Computed values

formula & symmetry & system & theory & remark & result & experimental value \\
\hline
ZnCu$_{2}$Au & - & (110) thin film, about 9 Å thick ({101} on the underlying tetragonal axes), with Cd for the outermost Au & HSEsol & - & DOS near E$_{F}$ (about ±0.2 eV) 0.236 states/eV per atom & - \\
ordered Mg$_{1.5}$Zn$_{1.5}$La & #160 & Al substituting for Zn (Al$_{\mathrm{Zn}}$) (site 1 of 3), 1 in 12 & r2SCAN & - & DOS near E$_{F}$ (about ±0.4 eV) 0.408 states/eV per atom & - \\
NbHf$_{3}$CN$_{2}$(010) surface & #44 & 9.0 Å film & GAM & doubtful: it includes the strain energy of another functional's geometry & specific surface energy 1.3 J/m^2 & - \\
ordered W$_{0.25}$Mo$_{0.75}$P$_{1.5}$As$_{0.5}$ & #8 & - & PET-OMAD-S (machine-learned potential) & - & volume per atom 15 Å³ per atom & - \\
Al$_{6}$TiSc & #123 & neutral Sc-on-Al antisite defect (Sc$_{\mathrm{Al}}$) (next to 8 Al and 4 Ti), 32-atom cell & PBEsol+DMFT & - & maximum dynamically screened moment of a d shell in the paramagnetic state 0.152 μ_B; maximum instantaneous local moment of a d shell 1.655 μ_B & - \\
Ca2Pd2In3 & - & (110) film, about 8 Å thick (on the ordered crystal's own axes), with Sr for the outermost Ca & r2SCAN & - & DOS near E$_{F}$ (about ±0.2 eV) 0.464 states/eV per atom & - \\
LuNa$_{3}$Cl$_{6}$ & #148 & - & PBEsol & - & bulk elastic modulus 23 GPa & - \\
Hf2AlC MAX phase & P63/mmc & - & HSE06 & doubtful: it includes the strain energy of another functional's geometry & formation energy -0.8 eV/atom & - \\
AlCuNiTi(110) surface & #216 & 6.2 Å film & PBEsol & - & specific surface energy 2.1 J/m^2 & - \\
Tl$_{3}$AgTe$_{2}$ & #14 & - & LDA (VWN) & - & calculated largest eigenvalue gap in the neighborhood of the Fermi level 0.504 eV; calculated highest occupied to lowest unoccupied eigenvalue gap 0.504 eV & - \\
MgCaLi$_{2}$Cl$_{6}$ & #146 & Cu substituting for Ca (Cu$_{\mathrm{Ca}}$), 1 in 4 & r2SCAN+rVV10 & doubtful: the run may have ended in a false, metastable or unconverged electronic or spin state & substitution energy E$_{sub}$ 6.7 eV & - \\
Cu$_{4}$Pt$_{5}$Mo(110) surface & #123 & 7.8 Å film & PET-OMAD-S (machine-learned potential) & - & specific surface energy 2.2 J/m^2 & - \\
ordered Hf$_{0.2}$Ti$_{0.8}$C & #87 & - & HSE06 & - & DOS near E$_{F}$ (about ±0.2 eV) 0.100 states/eV per atom & - \\
Hg$_{2}$MgSeTe$_{2}$(010) surface & #8 & 4.5 Å film & r2SCAN & - & calculated minimum vertical band gap 2.043 eV & - \\
NaGaO$_{2}$ (sodium gallate) & #122 & Mg substituting for Na (Mg$_{\mathrm{Na}}$), 1 in 8 & SCAN & - & calculated largest eigenvalue gap in the neighborhood of the Fermi level 3.058 eV; calculated highest occupied to lowest unoccupied eigenvalue gap 0.000 eV & - \\
ordered InTe$_{0.375}$Se$_{0.5}$S$_{0.125}$ & #156 & neutral In vacancy (V$_{\mathrm{In}}$) (site 3 of 8), 48-atom cell, from the pure elements & mBEEF & doubtful: it includes the strain energy of another functional's geometry & formation energy E$_{f}$ 2.9 eV & - \\
Cr3C2 & Cmcm & (110) surface, 5.3 Å film & HSE06 & - & DOS near E$_{F}$ (about ±0.2 eV) 0.371 states/eV per atom & - \\
AgNa$_{2}$P & #63 & Hg substituting for Na (Hg$_{\mathrm{Na}}$), 1 in 16 & HSE06 & - & calculated largest eigenvalue gap in the neighborhood of the Fermi level 0.215 eV; calculated highest occupied to lowest unoccupied eigenvalue gap 0.000 eV & - \\
GdIr2 & Fd-3m & Lu substituting for Gd, 1 in 8 & HSE06 & - & substitution energy E$_{sub}$ -0.1 eV & - \\
Ca$_{2}$SrBaSb$_{2}$O & #107 & - & PBEsol & - & calculated largest eigenvalue gap in the neighborhood of the Fermi level 0.531 eV; calculated highest occupied to lowest unoccupied eigenvalue gap 0.531 eV & - \\
HfYP$_{2}$(11$\bar{2}$0) surface & #166 & 7.6 Å film & PBEsol & - & E$_{vac}$ − E$_{F}$ 3.8 eV & - \\
AgH3NBr & P21/m & - & PBEsol & - & volume per atom 14 Å³ per atom & volume 13.75 Å³/atom (100 K, diffraction) \\
TlNa$_{2}$PO$_{4}$ & #121 & - & r2SCAN+D3(BJ) & doubtful & reciprocal of the direction-averaged inverse hole effective mass 0.864 mₑ & - \\
CuLaCa$_{2}$(110) surface & #99 & 7.6 Å film & PET-MAD-S 1.6 (machine-learned potential) & - & specific surface energy 0.6 J/m^2 & - \\